Q: What does DFT-r2SCAN give for Hf₃N₄O₆Ti₃ (Cm, #8) ((001) biaxial strain, ε = -1.2%)?
A: The length of lattice vector a is 9.968 Å, the b-axis lattice constant is 3.871 Å, the c-axis lattice parameter is 10.33 Å, the crystallographic density D_x is 6.926 g cm⁻³, the average nearest-neighbor distance ⟨d_NN⟩ is 1.963 Å and the shortest Hf nearest-neighbour distance is 1.998 Å.

Q: What does DFT-PBE give for GeSiW (Pm, #6) ((001) biaxial strain, ε = -2%)?
A: The length of lattice vector a is 4.564 Å, the b-axis lattice constant is 4.558 Å, the c-axis lattice parameter is 8.130 Å, the crystallographic density D_x is 11.17 g cm⁻³, the average nearest-neighbor distance ⟨d_NN⟩ is 2.612 Å and the shortest Ge nearest-neighbour distance is 2.611 Å.

In the lab, unstrained Fe3O4 (magnetite, Fd-3m) shows a density of 5.2 g/cm³ (synthetic). In the lab, unstrained Fe3O4 (spinel, Fd-3m) shows a = 8.396 Å (coexisting with wustite, quenched from 1000 C).
Task: estimate the DFT-PBE result for magnetite (Fe₃O₄) (uniaxial strain ε = -1.2% along [111]) (remark: not the ground state; doubtful: the cells may be in different spin or electronic states, so their differences needn't come from the stated change).
Answer: length of lattice vector a 8.429 Å, crystallographic density D_x 5.135 g cm⁻³, average nearest-neighbor distance ⟨d_NN⟩ 1.958 Å, shortest Fe nearest-neighbour distance 1.907 Å, longest Fe–neighbour distance in the first coordination sphere 2.089 Å and mean strain normal to the load axis -0.948 %

Task: estimate the DFT-PBE result for Ag₂Al₂Co (R3̄m, #166) (FM).
Answer: length of lattice vector a 2.863 Å, c-axis lattice parameter 32.21 Å, crystallographic density D_x 7.162 g cm⁻³ and average nearest-neighbor distance ⟨d_NN⟩ 2.607 Å

Q: What does DFT-PBEsol give for Ge₂O₆SnZr (R3m, #160) (at 6 GPa)?
A: The length of lattice vector a is 5.707 Å, the c-axis lattice parameter is 14.13 Å, the crystallographic density D_x is 5.639 g cm⁻³, the average nearest-neighbor distance ⟨d_NN⟩ is 1.990 Å, the shortest Sn nearest-neighbour distance is 1.993 Å and the longest Sn–neighbour distance in the first coordination sphere is 2.116 Å.

Q: What does DFT-PBEsol give for Ga₂InO₆Sc (R3, #146)?
A: The length of lattice vector a is 5.221 Å, the c-axis lattice parameter is 13.79 Å, the crystallographic density D_x is 6.051 g cm⁻³, the average nearest-neighbor distance ⟨d_NN⟩ is 1.970 Å, the shortest In nearest-neighbour distance is 2.113 Å and the longest In–neighbour distance in the first coordination sphere is 2.249 Å.

Q: What does DFT-PBEsol give for C₂CrTi (R3̄m, #166) ((0001) biaxial strain, ε = +0.5%)?
A: The length of lattice vector a is 2.945 Å, the c-axis lattice parameter is 14.38 Å, the crystallographic density D_x is 5.714 g cm⁻³, the average nearest-neighbor distance ⟨d_NN⟩ is 2.062 Å, the shortest Ti nearest-neighbour distance is 2.118 Å and the longest Ti–neighbour distance in the first coordination sphere is 2.118 Å.

As measured, Au (ccp, Fm-3m) at ambient pressure has a density of 19.32 g/cm³ (293 K). As measured, Au (fcc, Fm-3m) at ambient pressure has a = 4.078 Å.
Task: estimate the DFT-PBEsol result for Au (at 6 GPa).
Answer: length of lattice vector a 4.040 Å, crystallographic density D_x 19.84 g cm⁻³, average nearest-neighbor distance ⟨d_NN⟩ 2.857 Å, shortest Au nearest-neighbour distance 2.857 Å, longest Au–neighbour distance in the first coordination sphere 2.857 Å and volume change -3.062 %

Task: estimate the DFT-PBEsol result for SrPbTi2O6 (I4mm) (-0.75% uniaxial strain along [001]).
Answer: length of lattice vector a 5.513 Å, c-axis lattice parameter 7.925 Å, crystallographic density D_x 6.709 g cm⁻³, average nearest-neighbor distance ⟨d_NN⟩ 2.037 Å, shortest Ti nearest-neighbour distance 1.827 Å and mean strain normal to the load axis 0.166 %

Q: What does DFT-r2SCAN give for PtRu₅ (Pmmn, #59)?
A: The length of lattice vector a is 2.724 Å, the b-axis lattice constant is 12.93 Å, the c-axis lattice parameter is 4.712 Å, the crystallographic density D_x is 14.02 g cm⁻³, the average nearest-neighbor distance ⟨d_NN⟩ is 2.630 Å and the shortest Ru nearest-neighbour distance is 2.590 Å.

Task: estimate the DFT-PBEsol result for ordered Ge₀.₅Si₂.₅N₄ (R3̄m, #166) ((0001) biaxial strain, ε = +0.75%).
Answer: length of lattice vector a 5.570 Å, c-axis lattice parameter 13.58 Å, crystallographic density D_x 4.439 g cm⁻³, average nearest-neighbor distance ⟨d_NN⟩ 1.826 Å, shortest Si nearest-neighbour distance 1.789 Å and longest Si–neighbour distance in the first coordination sphere 1.918 Å

In the lab, MoP (P-6m2) shows a = 3.23, c = 3.207 Å (WC type, hexagonal) and a density of 7.2 g/cm³ (X-ray).
Task: estimate the DFT-PBEsol result for MoP (P6̄m2, #187).
Answer: length of lattice vector a 3.210 Å, c-axis lattice parameter 3.175 Å, crystallographic density D_x 7.441 g cm⁻³, average nearest-neighbor distance ⟨d_NN⟩ 2.440 Å, shortest Mo nearest-neighbour distance 2.440 Å and longest Mo–neighbour distance in the first coordination sphere 2.440 Å

Q: What does DFT-PBEsol give for CNbSiW (Pmm2, #25)?
A: The length of lattice vector a is 2.842 Å, the b-axis lattice constant is 2.863 Å, the c-axis lattice parameter is 6.580 Å, the crystallographic density D_x is 9.828 g cm⁻³ and the average nearest-neighbor distance ⟨d_NN⟩ is 2.299 Å.

Task: estimate the DFT-PBEsol result for Cd2TiSiO6 (Fm-3m).
Answer: length of lattice vector a 7.398 Å, crystallographic density D_x 6.508 g cm⁻³ and average nearest-neighbor distance ⟨d_NN⟩ 1.956 Å

Experimentally, CaO6V2 (C2/m) has a = 10.049, b = 3.671, c = 7.033 Å (powder XRD, on the paper's own axes).
Q: What does DFT-PBEsol give for CaO₆V₂ (C2/m, #12) (uniaxial strain ε = -1% along [001])?
A: The length of lattice vector a is 10.35 Å, the b-axis lattice constant is 3.638 Å, the c-axis lattice parameter is 7.089 Å, the crystallographic density D_x is 3.037 g cm⁻³, the average nearest-neighbor distance ⟨d_NN⟩ is 1.774 Å and the shortest O nearest-neighbour distance is 1.623 Å.

Task: estimate the DFT-PBE result for NbO₅Ta (Pm, #6) (uniaxial strain ε = +0.75% along [001]) (remark: doubtful: the cell's symmetry or starting geometry may have kept it from a lower structure).
Answer: length of lattice vector a 3.859 Å, b-axis lattice constant 3.882 Å, crystallographic density D_x 5.944 g cm⁻³, average nearest-neighbor distance ⟨d_NN⟩ 1.936 Å, shortest Nb nearest-neighbour distance 1.875 Å and longest Nb–neighbour distance in the first coordination sphere 2.291 Å

Q: What does DFT-PBEsol give for AgW₃ (Cmmm, #65) (at 4.5 GPa)?
A: The length of lattice vector a is 3.174 Å, the b-axis lattice constant is 4.358 Å, the c-axis lattice parameter is 9.049 Å, the crystallographic density D_x is 17.50 g cm⁻³, the average nearest-neighbor distance ⟨d_NN⟩ is 2.695 Å and the shortest W nearest-neighbour distance is 2.695 Å.

Task: estimate the DFT-PBEsol result for GaIn₅N₆ (P3m1, #156) (uniaxial strain ε = -1.2% along [0001]).
Answer: length of lattice vector a 3.491 Å, c-axis lattice parameter 16.76 Å, crystallographic density D_x 6.834 g cm⁻³, average nearest-neighbor distance ⟨d_NN⟩ 2.097 Å, shortest N nearest-neighbour distance 1.924 Å and longest N–neighbour distance in the first coordination sphere 2.172 Å

Task: estimate the DFT (LDA) result for AlGa₂O₆Sc (Cm, #8) ((001) biaxial strain, ε = +3%).
Answer: length of lattice vector a 12.58 Å, b-axis lattice constant 3.126 Å, c-axis lattice parameter 5.708 Å, crystallographic density D_x 4.688 g cm⁻³, average nearest-neighbor distance ⟨d_NN⟩ 1.865 Å and shortest Al nearest-neighbour distance 1.910 Å

Task: estimate the DFT-PBEsol result for C₄HfNb₂Ta (C2/m, #12) ((001) biaxial strain, ε = -3%).
Answer: length of lattice vector a 10.21 Å, b-axis lattice constant 3.073 Å, c-axis lattice parameter 5.588 Å, crystallographic density D_x 11.43 g cm⁻³, average nearest-neighbor distance ⟨d_NN⟩ 2.180 Å and shortest Nb nearest-neighbour distance 2.170 Å

Q: What does DFT-PBEsol give for Si₂TaTi₃Zn₂ (Fmm2, #42)?
A: The length of lattice vector a is 5.498 Å, the b-axis lattice constant is 7.737 Å, the c-axis lattice parameter is 10.98 Å, the crystallographic density D_x is 7.277 g cm⁻³ and the average nearest-neighbor distance ⟨d_NN⟩ is 2.710 Å.

Q: What does DFT-PBEsol give for Br₆NbTi (Fm3̄m, #225) (at 1 GPa)?
A: The length of lattice vector a is 10.08 Å, the crystallographic density D_x is 4.019 g cm⁻³, the average nearest-neighbor distance ⟨d_NN⟩ is 2.509 Å and the average Br-site bond length (2 nearest neighbors) is 2.521 Å.

As measured, unstrained Mn5Si3 (Mn5Si3 type, P63/mcm) has a density of 6.024 g/cm³. As measured, unstrained Mn5Si3 (hexagonal, P63/mcm) has a = 6.912, c = 4.81 Å.
Task: estimate the DFT-PBEsol result for Mn₅Si₃ (P6₃/mcm, #193) ((0001) biaxial strain, ε = +1.5%).
Answer: length of lattice vector a 6.762 Å, c-axis lattice parameter 4.488 Å, crystallographic density D_x 6.707 g cm⁻³, average nearest-neighbor distance ⟨d_NN⟩ 2.297 Å, shortest Si nearest-neighbour distance 2.315 Å and longest Si–neighbour distance in the first coordination sphere 2.675 Å

Q: What does DFT-PBE give for Ta5Nb5Si6 (I-4)?
A: The length of lattice vector a is 6.576 Å, the c-axis lattice parameter is 11.92 Å, the crystallographic density D_x is 9.905 g cm⁻³, the average nearest-neighbor distance ⟨d_NN⟩ is 2.572 Å, the shortest Nb nearest-neighbour distance is 2.578 Å and the longest Nb–neighbour distance in the first coordination sphere is 3.254 Å.